Calculated properties

formula	symmetry	system	functional	remark	volume [Å³/atom]	expt.
t-zirconium dioxide	-	+0.75% biaxial strain in the (110) plane	PBEsol	-	11	unstrained ZrO2 (P42/nmc): volume = 11.16 Å³/atom (diffraction)
rock-salt titanium mononitride	Fm-3m	+0.75% uniaxial strain along [110]	MEAM (force field)	-	10	unstrained TiN (Fm-3m): volume = 9.51 Å³/atom (diffraction)
SnSSe	I212121	-	PBE+D3(BJ)	-	28	-
CuZr	Pm-3m	-1% uniaxial strain along [110]	PBEsol	-	17	-
MnFe2Co3	Cmmm	-	PET-OMat-S (machine-learned potential)	-	12	-
Gd2Mn12As3P4	P-6	-	PBE+U	-	14	-
MnPdPt2	P4mm	-	PBE	-	15	-
AlGe2TaO6	Fm-3m	at 5 GPa	LDA	-	11	-
TaWRu3Co3	P4mm	-0.75% biaxial strain in the (001) plane	PBEsol	-	13	-
CaSrZr2O6	P4/mmm	-	MACE-MPA-0+D3(BJ) (machine-learned potential)	-	14	-
thallium bismuth selenide	R-3m	+1.2% biaxial strain in the (0001) plane	PBEsol	-	29	-
MgZnSiO4	I212121	+1% uniaxial strain along [010]	rigid-ion Morse (force field)	-	11	-
ordered Ga0.25Sc0.75N	P-43m	-	PET-OMAD-S (machine-learned potential)	-	13	-
cubic perovskite rubidium lead tribromide	-	-	PBEsol	-	40	-
InAlAsSb	R3m	-2.4% biaxial strain in the (0001) plane	PBE	-	29	-
beta-silicon nitride	-	+1.6% biaxial strain in the (11-20) plane	r²SCAN+D4	-	11	unstrained Si3N4 (P63/m): volume = 10.39 Å³/atom (150 K, diffraction)
Sr2MnO4	I4/mmm	+1.6% biaxial strain in the (001) plane	CHGNet 0.3.0 (machine-learned potential)	-	14	unstrained Sr2MnO4 (I4/mmm): volume = 12.80 Å³/atom (diffraction)
GeBi2SeTe3	Imm2	-	PBEsol	-	32	-
CdAuSb	P4/nmm	at 3 GPa	CHGNet 0.3.0 (machine-learned potential)	-	25	-
Sc2AlGaO6	Cm	at 8 GPa	MACE-MPA-0 (machine-learned potential)	-	11	-
Sn3Si4Ge7	R3m	+1.5% biaxial strain in the (0001) plane	CHGNet 0.3.0 (machine-learned potential)	doubtful: it relaxed to a cell whose proportions differ from the given one's by over 8%	25	-
layered perovskite distrontium ruthenate	-	-1.5% biaxial strain in the (001) plane	PBEsol	-	13	unstrained Sr2RuO4 (I4/mmm): volume = 13.63 Å³/atom (295 K, diffraction)
AlB5As6	Amm2	-	rev-vdW-DF2	-	19	-
24R-silicon carbide	R3m	+0.75% uniaxial strain along [11-20]	PET-OMat-S (machine-learned potential)	-	11	unstrained SiC (24-layer polytype, R3m): volume = 10.37 Å³/atom (diffraction)